First-principles data

In the lab, Sn0.5Pb0.5S (alloy, orthorhombic layered (SnS type), Pnma) shows a work function of 4.2 eV (film, (100) face, UPS). We ran DFT-LDA on the PbSnS2 (11-20) surface (R-3m, no. 166) (6.3 Å thick film) and found that its work function is 4.12 eV. When Sr3CrN3 (P6_3/m, no. 176) is calculated with MACE-MPA-0 (machine-learned potential), the formation energy is -0.88 eV per atom. When BiSbSeTe2 (R3m) is calculated with DFT-LDA (remark: doubtful: it includes the strain energy of another functional's geometry), the formation energy is -0.25 eV per atom. We ran r2SCAN meta-GGA on a neutral nickel-on-copper antisite (Ni_{Cu}) in L11 NiCu (R-3m, no. 166) (supercell size: 32 atoms) (remark: doubtful: the cells may be in different spin or electronic states, so their differences needn't come from the stated change) and found that its spin polarisation near the Fermi level is -51.06 %, its net spin moment of the cell is 7.022 μB and its largest spin moment on one atom is 0.656 μB. When the (010) face of Si2C (disilicon carbide) (C222_1, no. 20) (11.0 Å thick film) is calculated with DFT (PBE) (remark: doubtful: the cells may differ in a second way, such as a distortion that only some of them made, so their differences needn't come from the stated change), the density of states within about 0.2 eV of the Fermi level is 0.230 states/eV per atom. When a neutral vacant magnesium site (Va_{Mg}) (site 2 of 2) in Mg4CdZnO6 (P2/m, no. 10) (supercell size: 24 atoms) is calculated with DFT-LDA, the net spin moment of the cell is 1.997 μB and the largest spin moment on one atom is 0.241 μB. When ZrPtSi2 (Pmn21) is calculated with PET-OMAD-S (machine-learned potential), the formation energy is -0.81 eV per atom. We ran DFT (PBEsol) on HfTaNbN3 (P2_1/m, no. 11) and found that its lattice constant a is 5.510 Å, its lattice constant b is 3.091 Å and its lattice constant c is 7.622 Å. In experiments on bulk Ag (Fm-3m), the band gap is 0 eV (a metal, no gap). When the 2H-silver (11-20) surface (8.8 Å thick film) is calculated with WC, the calculated band gap is 0.00 eV. When a neutral vacant antimony site (Va_{Sb}) in Ga2AlP2Sb (P3m1, no. 156) (supercell size: 24 atoms) is calculated with DFT (PBEsol), the mean outward shift of the defect site's first shell of neighbours is -0.402 Å and the largest shift of a host atom is 0.680 Å. When LaAl2Pb2 (P-3m1, no. 164) is calculated with DFT (PBE), the lowest optical phonon at the zone centre (negative if imaginary) is 44.71 cm⁻¹. When tellurium incorporated on the arsenic sublattice (Te_{As}) (site 2 of 4) in In5AlP2As4 (Pm, no. 6) (1 of 8 replaced) is calculated with DFT (PBE) (remark: doubtful), the substitution energy is 0.43 eV. We ran DFT (PBE) on SnGeC2 (P21/m) and found that its density is 6.071 g/cm³, its mean distance to the nearest neighbour is 1.830 Å, its lattice constant a is 5.928 Å, its lattice constant b is 3.405 Å, its lattice constant c is 6.161 Å and its β of the conventional cell is 108.7 °. When Ba2TiSnO6 (Fm-3m, no. 225) is calculated with DFT (PBEsol), the electron effective mass is 0.47 electron masses. When a neutral phosphorus-on-cobalt antisite (P_{Co}) in cobalt triphosphide skutterudite (supercell size: 32 atoms) is calculated with DFT (PBE) (remark: doubtful), the density of states within about 0.4 eV of the Fermi level is 0.233 states/eV per atom. We ran DFT-LDA on a (10-10) film of AuCuSb2 (about 11 Å thick, with Pb for the outermost Sb) and found that its density of states within about 0.2 eV of the Fermi level is 0.348 states/eV per atom.